crystal & space group & case & observed & functional & remark & result \\
\hline
HfCrRuAl & No. 216 & - & - & SevenNet-0 (machine-learned potential) & - & frequency of the lowest Γ-point optical mode (negative values denote imaginary frequencies) 109.6 1/cm \\
TiGeSi2O8 & No. 6 & - & - & rigid-ion Morse (force field) & - & mean atomic volume 9.1 Å³ per atom \\
HgSnGePAs & No. 6 & - & - & r²SCAN+rVV10 & - & mean atomic volume 24.5 Å³ per atom \\
indium & No. 166 & - & - & r²SCAN+SOC & - & average DOS within approximately ±0.2 eV of the Fermi level 0.459 states/eV per atom; average electron speed at the Fermi level 12.44 10⁵ m/s \\
Y2Ge2O7 & C2/c & - & Y2Ge2O7 (P43212): volume = 13.01 Å³/atom (295 K, diffraction) & MACE-MPA-0 (machine-learned potential) & - & mean atomic volume 14.5 Å³ per atom \\
ilmenite-type zinc metatitanate & - & +1% biaxial strain in the (0001) plane & - & MACE-MPA-0 (machine-learned potential) & - & strain energy 2.480 meV atom⁻¹; mean in-plane stress σ_∥ (positive = tensile) 3.670 GPa \\
Pd7Tl & No. 225 & - & - & GFN1-xTB (tight binding) & - & longitudinal wave velocity of the polycrystalline aggregate 3.604 km/s; isotropic aggregate V_S 1.355 km/s; Debye characteristic temperature from elastic data 179.6 K \\
Ca3PtPd8 & No. 166 & - & - & GGA-PBEsol & - & second-order elastic constant C33 229.5 GPa; second-order elastic constant C44 43.66 GPa; Poisson's ratio (Voigt–Reuss–Hill average) 0.326; longitudinal wave velocity of the polycrystalline aggregate 4.655 km/s; isotropic aggregate V_S 2.364 km/s; Debye characteristic temperature from elastic data 301.9 K \\
Ti2Si2O7 & No. 12 & +2.25% uniaxial strain along [010] & - & vdW-DF & - & average DOS within approximately ±0.4 eV of the Fermi level 0.458 states/eV per atom; spin polarisation near the Fermi level 93.39 %; maximum local spin moment 0.914 μ_B \\
UCoGe & No. 194 & - & - & GGA-PBEsol & - & average DOS within approximately ±0.2 eV of the Fermi level 1.472 states/eV per atom; spin polarisation near the Fermi level 53.15 %; maximum local spin moment 1.163 μ_B \\
BaMgMnO4 & No. 107 & - & - & HSE & - & net spin moment 0.00 μB/atom \\
Pb2Zn2S3Te & No. 38 & - & - & GLLB-SC & - & hole effective mass (harmonic mean over directions) 0.634 m_0 \\
MgTaBi & No. 129 & on the lattice of MgHfBi & - & GGA-PBEsol & - & average DOS within approximately ±0.2 eV of the Fermi level 0.796 states/eV per atom; second-order elastic constant C11 66.10 GPa; second-order elastic constant C12 87.36 GPa; second-order elastic constant C13 27.48 GPa; second-order elastic constant C33 68.05 GPa; second-order elastic constant C44 10.33 GPa \\
WCo4Al5 & No. 123 & - & - & r²SCAN & - & net spin moment 0.10 μB/atom \\
boron nitride & No. 42 & +4.5% shear strain between [100] and [010] & unstrained BN (hexagonal, P63/mmc): band gap = 5.9 eV (direct) & HSE & - & calculated band-gap energy 4.60 eV \\
Ba5Al6 & No. 187 & - & - & GGA-PBEsol & without LO-TO splitting & highest optical phonon frequency at Γ 314 1/cm \\